{"formula": "ordered ZnSe0.5Te0.5", "sg": "Amm2", "xc": "PBE", "remark": "without LO-TO splitting", "highest phonon wavenumber at q = 0 (without LO–TO splitting) [cm-1]": 186}
{"formula": "Mo2GaC MAX phase", "sg": "P63/mmc", "xc": "WC", "theoretical electronic band gap [eV]": 0.00, "lab value": "band gap = 0 eV (a metal, no gap)"}
{"formula": "PtIrNi2Si4", "sg": "Pm", "xc": "PBEsol", "mean atomic volume [Å³/atom]": 13.3}
{"formula": "iron(II) chloride (FeCl2)", "sg": "P42/mnm", "case": "ε_biax = -0.8% in the (001) plane", "xc": "PBE", "remark": "not the ground state", "a [Å]": 5.898, "unit-cell edge length c [Å]": 3.603, "crystallographic density D_x [g/cm3]": 3.359, "mean NN distance [Å]": 2.448, "minimum first-shell distance around Cl [Å]": 2.448, "longest Cl–X distance (X = first-shell neighbor) [Å]": 2.513, "lab value": "unstrained FeCl2 (lawrencite, R-3m): density = 3.16 g/cm³ (specific gravity)"}
{"formula": "HfZr2Nb2O10", "sg": "R-3m", "case": "+2% biaxial strain in (0001), no Poisson relaxation", "xc": "vdW-DF-C09", "remark": "doubtful", "electronic density of states near the Fermi level (within about 0.4 eV) [states/eV per atom]": 0.525}
{"formula": "Zr2VTiSe8", "case": "sheet", "xc": "PBEsol", "work function φ [eV]": 5.37}
{"formula": "VPtSSe3", "sg": "P3m1", "case": "ε_biax = -0.8% in the (0001) plane", "xc": "PBE+D3(BJ)", "mean atomic volume [Å³/atom]": 19.1}
{"formula": "SnHgTeSe", "case": "two-dimensional structure, -1.5% in-plane uniaxial strain perpendicular to the shortest lattice vector", "xc": "PET-OMat-S (machine-learned potential)", "elastic strain energy [meV atom⁻¹]": 1.398, "uniaxial membrane stress (negative in compression) [N/m]": -0.698}
{"formula": "NaNbS2", "sg": "P63/mmc", "case": "ε_biax = -0.75% in the (0001) plane", "xc": "PBE", "elastic strain energy [meV atom⁻¹]": 1.440, "average of the two in-plane principal stresses (tension taken as positive) [GPa]": -1.483}
{"formula": "HfTiNb2N4", "sg": "P2/m", "case": "under uniaxial strain of -1% in the [001] direction", "xc": "LAK", "electronic density of states near the Fermi level (within about 0.2 eV) [states/eV per atom]": 0.390, "elastic strain energy [meV atom⁻¹]": 1.464, "uniaxial stress (+ tensile, − compressive) [GPa]": -3.566}
{"formula": "Ba2Sc4ZrTiO12", "sg": "Pm", "xc": "MACE-MPA-0 (machine-learned potential)", "formation energy per atom [eV/atom]": -3.30}
{"formula": "TlMnLaMoO6", "sg": "F-43m", "case": "lattice fixed to that of TlMgLaMoO6", "xc": "PBE", "net magnetization [Bohr magnetons per atom]": 0.36}